Computed values

Crystal	Space group	expt.	Method	V/N [Å3/atom]
ammonium chloride phase III	-	-	r2SCAN+D4	9.2
Cu$_2$ScIrS$_4$	Pm	-	r²SCAN	16.9
Ca$_2$La$_3$Ge$_3$	P6$_3$/mcm	-	GGA-PBE	29.5
Rb$_2$CuTaSe$_4$	Fddd	volume 31.01 Å³/atom (diffraction)	r2SCAN+rVV10	30.3
FeB-type HfB	Pnma	-	r²SCAN	12.9
AgMgInI$_6$	R3	-	optB86b-vdW	35.0
CsMg4Ga2Ge2	P4/mmm	-	r²SCAN	23.2
ordered Sr$_{0.5}$Ca$_{0.5}$ZrO$_3$	R3	-	GGA-PBEsol	13.4
Ti$_2$ON	R$\bar{3}$m	-	r²SCAN	9.7
Co$_2$NiBe$_2$B	Cmcm	-	r²SCAN	8.1
PdTe	R-3m	PdTe (P63/mmc): volume 21.17 Å³/atom (diffraction)	vdW-DF-cx	22.3
Ge23Si4	Imma	-	r2SCAN+rVV10	22.2
Cu$_3$InS$_4$	P$\bar{4}$m2	-	GGA-PBEsol	18.7
Rb3In3Te4I4	P222	-	r²SCAN	42.7
Zr3Pd	P4/mmm	-	GGA-PBE	20.8
Tl$_2$HgI$_4$	I$\bar{4}$2m	-	r²SCAN	40.9
Ca2Ge3Te5	Cm	-	r²SCAN	30.1
KSn$_2$F$_5$ (potassium pentafluorodistannate(II))	P3	-	r²SCAN	18.5
NaNb$_3$O$_4$	P$\bar{4}$m2	-	r²SCAN	11.0
La$_2$NiCoO$_6$	R$\bar{3}$	-	r2SCAN+U	11.4
RbGdS$_2$	R$\bar{3}$m	volume 27.92 Å³/atom (293 K, diffraction)	r2SCAN+rVV10	27.6
LiHg2AlCl6	P1	-	r2SCAN+rVV10	25.4
IrSbP	P2$_1$/c	-	r²SCAN	18.7
Zr$_2$CH$_2$	P$\bar{3}$m1	-	r2SCAN+rVV10	10.7